Simulation summary

| Formula | Symmetry | System | Functional | Remark | Result | experimental value |
|---|---|---|---|---|---|---|
| Rh₃Ni | P6₃/mmc | - | LDA | - | calculated bandgap energy 0.00 eV | - |
| GaBi | P2/m | - | PBEsol | - | ΔEf 0.07 eV per atom | - |
| Ni7Ag4 | C2/m | - | PBEsol | - | electronic DOS in a window of about ±0.4 eV centered on the Fermi energy 1.345 states/eV per atom; spin polarization ratio near the Fermi energy -50.43 %; largest on-site spin moment 0.562 Bohr magnetons | - |
| Ti₄N₃O | Cmmm | - | PBEsol+U | - | mean atomic volume 9.5 Å³/atom | - |
| BeHg₂SSe₂ | Cmc2₁ | - | HSE06 | - | electron band mass 0.13 mₑ | - |
| NiRuCu3 | Imm2 | - | HISS | - | electronic DOS in a window of about ±0.2 eV centered on the Fermi energy 0.451 states/eV per atom | - |
| Sc₄Si₂N | I4/mmm | - | PET-OMat-S (machine-learned potential) | without LO-TO splitting | ω_max(Γ) 587 1/cm | - |
| Ca6SiGeO2 | P4/mmm | - | BEEF-vdW | - | stiffness matrix element C44 49.16 GPa; νH 0.162; aggregate compressional wave velocity VP 6.478 km s⁻¹; speed of sound (shear waves, polycrystal) 4.113 km s⁻¹; Debye temperature derived from elastic moduli 485.0 K | - |
| Ga₂SnTe | I4̄2d | - | vdW-DF2 | - | ΔEf -0.20 eV per atom | - |
| Al₆Se₅S | P3m1 | (0001) biaxial strain, ε∥ = +3%, ε⊥ = 0 | HSE06+D3 | - | calculated bandgap energy 1.97 eV | - |
| Cs2InBiI6 | R-3 | - | HSE06 | - | ΔEf -1.09 eV per atom | - |
| CuAuBi₂Te₆ | Cm | - | r2SCAN | - | mean atomic volume 33.5 Å³/atom | - |
| CrB2 | R-3m | - | rMS-RPBEl | - | mean atomic volume 7.8 Å³/atom | CrB2 (P6/mmm): volume = 7.82 Å³/atom (diffraction) |
| Rh₅GaP | P4/mmm | - | HSE06 | without LO-TO splitting | ω_max(Γ) 356 1/cm | - |
| LiCu2F4 | Fd-3m | - | WC | - | electronic DOS in a window of about ±0.4 eV centered on the Fermi energy 0.821 states/eV per atom; spin polarization ratio near the Fermi energy -87.91 %; largest on-site spin moment 0.426 Bohr magnetons | - |
| HfTiGe₂O₈ | C2/m | at the lattice parameters of HfSnGe₂O₈ | MACE-MPA-0 (machine-learned potential) | - | GH 98.97 GPa; modulus of elasticity (Hill average) 247.0 GPa; νH 0.248; aggregate compressional wave velocity VP 6.902 km s⁻¹; speed of sound (shear waves, polycrystal) 3.995 km s⁻¹; Debye temperature derived from elastic moduli 591.0 K | - |
| BaRuF₆ | R3̄m | - | PBEsol | - | net magnetization 0.25 μ_B/atom | - |
| Mn₂Pd₃Au₃ | Pmmm | - | HSE06 | - | mean atomic volume 16.1 Å³/atom | - |
| Pt₃AgZn₂ | P4/mmm | - | r2SCAN | - | mean atomic volume 14.9 Å³/atom | - |
| YAg₄In | Cmmm | - | r2SCAN | - | ΔEf -0.20 eV per atom | - |
| C₆I₆ | P2₁/c | biaxial ε∥ = -2.25%, (001) plane | HSE06+D3 | - | electron band mass 0.60 mₑ | - |
| CdSnGePAs | P1 | - | PET-MAD-S 1.6 (machine-learned potential) | without LO-TO splitting | ω_max(Γ) 329 1/cm | - |
| ScIn3S6 | R-3 | - | PBEsol | - | electron band mass 0.15 mₑ | - |
| TbRu₄Au | F4̄3m | - | PBEsol+DMFT | 4f levels left out | calculated bandgap energy 0.00 eV | - |
| Zn₆TeS₅ | P31m | - | Stillinger-Weber (force field) | - | mean atomic volume 21.3 Å³/atom | - |
| UIrSb | F4̄3m | - | BEEF-vdW | without LO-TO splitting | ω_max(Γ) 144 1/cm | - |
| HfRh5 | Cmmm | +1% biaxial strain in the (001) plane | HSE12s | - | calculated bandgap energy 0.00 eV | - |
| Cd₇S₃Te₄ | R3m | - | r2SCAN | - | ΔEf -0.61 eV per atom | - |
| MnB₂ | P6/mmm | uniaxial [0001] strain of -1.2% | PBEsol | - | electronic DOS in a window of about ±0.4 eV centered on the Fermi energy 0.272 states/eV per atom; largest on-site spin moment 2.138 Bohr magnetons; magnetocrystalline anisotropy energy E_MCA (positive favors an easy axis) -0.025 meV per atom; magnetocrystalline anisotropy energy per unit volume (positive values favor an easy axis) -0.540 MJ/m³; local orbital moment on the most magnetic species 0.008 Bohr magnetons; strain-induced change in total energy 1.022 meV per atom | unstrained MnB2 (P6/mmm): ordered moment = 2.6 μB (for Mn, 77 K) |
| SrGe₂I₆ | C2/m | biaxial ε∥ = -1%, (001) plane | r2SCAN+rVV10 | - | lattice parameter a 18.43 Å; lattice parameter b 4.336 Å; unit cell dimension c 8.935 Å; mass density 4.719 g/cm³; average distance from each atom to its closest neighbor 3.026 Å; distance from iodine to the closest atom in its first coordination shell 2.960 Å | - |
| Ga₄Se₃S | Pm | - | PET-OMat-S+D3(BJ) (machine-learned potential) | - | mean atomic volume 23.8 Å³/atom | - |
| MgInB₄ | P6/mmm | - | r2SCAN | - | mean atomic volume 10.3 Å³/atom | - |